PrSbTe in P4/nmm was studied in r2SCAN+rVV10, where its band centre from the Fermi level (filled shells, Te 5s) equals -10.56 eV, its electrons per atom (filled shells, Te 5p) equals 4.5 and its band centre from the Fermi level (filled shells, Te 5p) equals -2.16 eV.
In the lab, C30H36Br2N2O4 (P-1) shows a volume of 9.52 Å³/atom (153 K, diffraction). C30H36Br2N2O4 in P-1 was studied in r2SCAN+rVV10, where its volume equals 9 Å³ per atom.
Within r2SCAN, AlCuCoZr in F-43m is found to have a volume of 15 Å³ per atom.
Pa2SeCl8 in C2/m was studied in r2SCAN+rVV10, where its mean Bader charge (Pa) equals 2.57 e, its mean Bader charge (Se) equals -0.83 e and its mean Bader charge (Cl) equals -0.54 e.
Within r2SCAN+rVV10, ordered WTe0.5S1.5 in P-6m2 is found to have a bulk over shear modulus of 1.43, a longitudinal sound speed of 3.63 km/s, a transverse sound speed of 2.18 km/s, a mean sound speed of 2.42 km/s, a Debye temperature of 266 K and a minimum lattice thermal conductivity of 0.61 W/(m K).
Al2ZnTe2Se2 in C2 was studied in r2SCAN+rVV10, where its volume equals 27 Å³ per atom.
Within r2SCAN, Zn2Pt9Cr in P4/mmm is found to have a field gradient Vzz (Cr) of 1.98 ×10²¹ V/m², a field gradient's asymmetry (Cr) of 0.24, a quadrupole coupling size (Cr) of 7.18 MHz, a highest NQR line (Cr) of 3.62 MHz, a field gradient Vzz (Zn) of 0.12 ×10²¹ V/m² and a field gradient's asymmetry (Zn) of 0.59.
Within r2SCAN, Ru7Ti4Ge6 in Im-3m is found to have a formation energy of -0.5 eV per atom.